crystal; space group; case; functional; result; experiment
Y4P3Se; I4/mmm; -; r2SCAN meta-GGA; "theoretical density 4.74 g/cm3; signed distance to the hull of all other phases (positive above) 9 meV/atom; cohesive energy of the solid 5.62 eV per atom; DOS(EF) 0.20 per eV per atom"; -
Li2GeTe3; C2/m; -; r²SCAN+rVV10; "theoretical density 5.29 g/cm3; signed distance to the hull of all other phases (positive above) 140 meV/atom; cohesive energy of the solid 2.94 eV per atom; DOS(EF) 0.54 per eV per atom"; -
Ca4Ag3Zn; Pmm2; (001) facet; r²SCAN+rVV10; surface formation energy 0.7 J m-2; -
MgMnN2; R-3m; -; r²SCAN+rVV10; magnetic moment per atom 0.0 μB per atom; -
Heusler ScAg2In; -; -; r²SCAN+rVV10; theoretical Eg 0.0 eV; -
KPt2In3; C2/m; -; r2SCAN meta-GGA; magnetic moment per atom 0.0 μB per atom; -
ZnInAsTe; R3m; -; HSE06+D3; "theoretical minimum direct energy gap 1.15 eV; theoretical SOC-corrected band gap 0.94 eV; theoretical density 5.78 g/cm3; signed distance to the hull of all other phases (positive above) 15 meV/atom"; -
cubic BAs; -; non-spin-polarized; HSEsol; average volume per atom 13 A^3/atom; BAs (F-43m): volume = 13.63 Å³/atom (diffraction)
Sr8Ta15NbO48; P1; -; r²SCANh; average volume per atom 13 A^3/atom; -
CuGe12Si16P3; P1; interstitial H atom; r²SCAN, against HSE06's band edges; "position of the defect's donor level below E_CBM 0.27 eV; deepest defect energy level (above the VBM or below the CBM, whichever is closer) 0.27 eV; acceptor ionisation energy (EA − EV) 0.32 eV; H⁺ interstitial formation energy at the valence band edge 0.83 eV"; -
Zn3Ta2O8; C2/c; -; r2SCAN meta-GGA; r2SCAN electronic dielectric constant 4.12; -
Mg3Rh4B2; P2/m; -; r2SCAN meta-GGA; formation enthalpy -0.6 eV per atom; -